Task: estimate the HSE06 result for MgHgSn2P4 [I-4].
Answer: computed band gap 1.36 eV

Q: What does HSE06 give for La12In20O47Se [P1]?
A: The computed band gap is 2.87 eV.

Q: What does HSE06 give for triclinic OsGa$_{15}$Se$_{40}$ [P1]?
A: The computed band gap is 1.40 eV.

Q: What does r2SCAN give for Tb3Co2Ge4 [C2/m] (remark: 4f levels left out)?
A: The computed band gap is 0.00 eV.

Q: What does DD-RSH-CAM with spin-orbit coupling give for orthorhombic NbAgCs$_2$Se$_4$ [Fddd]?
A: The computed band gap is 3.55 eV.

Task: estimate the r2SCAN+rVV10 result for tetragonal InHg$_2$CuS$_4$ [I$\bar{4}$].
Answer: computed band gap 0.00 eV

Q: What does r2SCAN give for orthorhombic ZnRhLa$_2$ [Amm2]?
A: The computed band gap is 0.00 eV.

Task: estimate the r2SCAN result for cubic NbAs [Fm$\bar{3}$m].
Answer: computed band gap 0.00 eV
Experiment gives NbAs (I41md) a band gap of 0 eV (metallic, no gap).

Task: estimate the r2SCANh result for tetragonal BeCu$_2$GeS$_4$ [I$\bar{4}$2m].
Answer: computed band gap 1.45 eV

Task: estimate the r2SCANh result for Cu16HgZn7Si8S32 [Cm].
Answer: computed band gap 2.29 eV

Task: estimate the r2SCAN result for Ca4Ta6O19 [I23].
Answer: computed band gap 3.29 eV

Task: estimate the HSE06 result for α-MoO$_3$.
Answer: computed band gap 3.30 eV
In experiments on it, the band gap is 3.0 eV (orthorhombic layered).

Task: estimate the r2SCAN result for hexagonal Sn$_2$Zn$_3$Rh$_2$ [P6$_3$/mmc].
Answer: computed band gap 0.00 eV

Q: What does HSE06 give for monoclinic OsMg$_{15}$Si$_{16}$O$_{48}$ [Cm]?
A: The computed band gap is 3.83 eV.

Task: estimate the r2SCAN result for orthorhombic ordered Hf$_{0.5}$Zr$_{0.5}$B$_2$ [Pmmm].
Answer: computed band gap 0.00 eV

Q: What does G0W0 with spin-orbit coupling give for orthorhombic CaSrSi [Pnma]?
A: The computed band gap is 1.00 eV.